PBE gives the (11-20) surface of SrCu2Ga (R-3m) (8.4 Å film) a calculated energy band gap of 0.00 eV.
rev-vdW-DF2 predicts that a sheet of titanium(IV) sulfide (P6$_3$/mmc) (1L) has a cleavage energy E$_{cl}$ of 0.35 J/m2.
PBEsol predicts that ordered Cd$_2$Ge$_{0.5}$Si$_{0.5}$O$_4$ (P3m1) has a lattice parameter a of 6.432 Å and a c-axis length of 5.260 Å.
r2SCAN predicts that the ordered W$_{0.5}$Mo$_{0.5}$Ge$_{0.5}$Si$_{1.5}$(010) surface (Amm2) (6.9 Å thick film) has an electronic DOS in a window of about ±0.2 eV centered on the Fermi energy of 0.598 states/eV per atom.
HSE06@PBE predicts that the cubic boron arsenide(110) surface (15.3 Å thick film) has a conduction band minimum below the vacuum level of 4.36 eV.
PBE predicts that the MnP-type molybdenum monoarsenide(100) surface (Pnma) (6.1 Å thick film) has an electronic DOS in a window of about ±0.2 eV centered on the Fermi energy of 0.814 states/eV per atom.
LDA predicts that ordered ZnS$_{0.5}$Se$_{0.5}$ (P3m1) has a volume per atom of 20.2 Å³/atom.
SevenNet-0 (machine-learned potential) gives NbTa$_2$Ge$_6$ (C222) a compression modulus of 155 GPa.
LDA gives the PtNa$_2$C$_2$(11-20) surface (P-3m1) (9.1 Å thick film) an ionization potential of 3.69 eV.
HSE06 gives ScBr2Cl (Pm) a calculated energy band gap of 3.57 eV.
PET-OMat-S (machine-learned potential) predicts that the NiPtCo(110) surface (I4mm) (9.3 Å thick film) has a γ$_{surf}$ of 2.18 J/m2.
PBE gives the InAg(11-20) surface (P-6m2) (9.7 Å thick film) an electronic DOS in a window of about ±0.2 eV centered on the Fermi energy of 0.377 states/eV per atom.
PBEsol+D3(BJ) predicts that GaTlPAs (R3m) has a calculated energy of the lowest unoccupied state relative to the highest occupied state of 0.000 eV.
WC predicts that Ni-site Au (next to 12 Ni) in PtNi$_7$ (Fm-3m) (14.3% Au substitution) has an electronic DOS in a window of about ±0.4 eV centered on the Fermi energy of 1.524 states/eV per atom, a DOS spin polarization near E$_F$ of -59.30 %, a net spin magnetisation per cell of 3.943 μ_B and a maximum local spin moment of 0.639 μ_B.
non-SCC DFTB (tight binding) gives β-silicon nitride a volume per atom of 10.5 Å³/atom. As measured, it has a volume of 10.40 Å³/atom (295 K, diffraction).
LDA predicts that ordered Al$_{0.5}$Ga$_{0.5}$P (P3m1) (remark: doubtful: it includes the strain energy of another functional's geometry) has a formation energy per atom of -0.48 eV atom⁻¹.
PBEsol predicts that Sr-site Y in HfSrP$_2$ (R-3m) (1 out of 7) has a ΔE$_{sub}$ of -0.97 eV.
PBEsol predicts that MgAl2TiN4 (P-6m2) has a polycrystalline shear modulus in the Voigt-Reuss-Hill approximation of 83.55 GPa, a Young's modulus E in the Hill approximation of 218.1 GPa, a single-crystal elastic constant C11 of 317.4 GPa, a single-crystal elastic constant C12 of 234.6 GPa, a single-crystal elastic constant C13 of 73.21 GPa and a single-crystal elastic constant C33 of 311.9 GPa.
PBE gives ScLiS$_2$ (P3m1) a calculated largest spacing between adjacent energy levels near the Fermi level of 0.761 eV and a calculated energy of the lowest unoccupied state relative to the highest occupied state of 0.761 eV.
PBEsol gives the NiPdCoFe$_3$(010) surface (Amm2) (3.7 Å thick film) (remark: doubtful: it includes the strain energy of another functional's geometry) a γ$_{surf}$ of 2.41 J/m2.
optB86b-vdW gives the cadmium indium selenide(101) surface (I-42m) (5.3 Å thick film) a calculated energy band gap of 1.24 eV. When bulk CdIn2Se4 (P-42m) is measured, the band gap is 1.55 eV (photocurrent spectral response in a photoelectrochemical cell).
PBE+D3(BJ) predicts that HfSTe (P3m1) has a volume per atom of 25.1 Å³/atom.
PBEsol predicts that P-site N (site 1 of 2) in Ga$_3$PAs$_2$ (P3m1) (1 out of 6) has a lattice parameter a of 3.914 Å, a c-axis length of 19.20 Å, a mean dopant–neighbour distance over the 4 closest atoms of 2.060 Å and a relative change in volume per atom of -2.542 %.
PBEsol predicts that MnWAs (P4/nmm) (remark: doubtful: it includes the strain energy of another functional's geometry) has a formation energy per atom of 0.10 eV atom⁻¹.